DFT results

crystal	space group	system	method	remark	result	measured
TeI4	I41/amd	-	r2SCAN+D3(BJ)	-	hole effective mass (harmonic mean over directions) 1.483 m_0	-
AlLi2	Cmcm	lattice fixed to that of Ti2Al	WC	doubtful: a control may not isolate what it is meant to, or may not be quite as described	D(E) averaged from about 0.2 eV below to about 0.2 eV above E_F 0.352 states/eV per atom	-
NiO4Sr3	R-3c	-	PBEsol	-	formation enthalpy -2.29 eV atom⁻¹	-
Cu2HgS3SeSi	Cm	-	MACE-MPA-0 (machine-learned potential)	-	softest optical mode frequency at q = 0 (negative if unstable) 33.35 1/cm	-
Fe3Mn3NiPd	Cmcm	external pressure of 4.5 GPa	PBEsol	-	d_max from Ni to its first coordination shell 2.420 angstrom; ΔV/V_0 -2.252 %	-
NiPtSi2Ti2	R3m	-	PBEsol	-	optical constant k at λ = 193 nm 2.518	-
Ba2O6SnZr	P4/mmm	-	rigid-ion Morse (force field)	-	softest optical mode frequency at q = 0 (negative if unstable) 96.56 1/cm	-
HfPbSe6Sr2	P4mm	-	optPBE-vdW	-	calculated VBM–CBM gap 0.00 eV	-
ordered Mg0.5Zn0.5CN2	R-3m	-	PBEsol	-	calculated smallest direct gap 2.904 eV	-
2H-barium nickelate	-	-1% equibiaxial strain in (11-20)	HSE06	-	volume 13.0 A^3/atom	unstrained BaNiO3 (P63/mmc): volume = 13.20 Å³/atom (diffraction)
Cd2TiZn	P4/mmm	-	SevenNet-l3i5 (machine-learned potential)	-	shear modulus (VRH average) 24.44 GPa; Young's modulus E in the Hill approximation 66.33 GPa; stiffness matrix element C11 95.68 GPa; stiffness matrix element C12 67.74 GPa; stiffness matrix element C13 66.29 GPa; stiffness matrix element C33 104.6 GPa	-
Sc2In2AlN5	R3m	R3m order with 12% unlike pairs	HSE06	doubtful: it includes the strain energy of another functional's geometry	total energy minus that of the R-3m configuration in which 0% of pairs are unlike 4.645 meV/atom	-
carbon disulfide	P42/mnm	-	rVV10	-	calculated VBM–CBM gap 2.58 eV	-
C5Mo2Ta2Zr	C2/m	-	WC	-	D(E) averaged from about 0.2 eV below to about 0.2 eV above E_F 0.241 states/eV per atom	-
IrMgSc2	P4/mmm	-	WC	-	D(E) averaged from about 0.2 eV below to about 0.2 eV above E_F 0.625 states/eV per atom; ⟨v_F⟩ 3.839 10⁵ m/s	-
Ba2GeO2S2	P21/m	-	evGW0@r2SCAN	-	calculated smallest direct gap 4.874 eV	-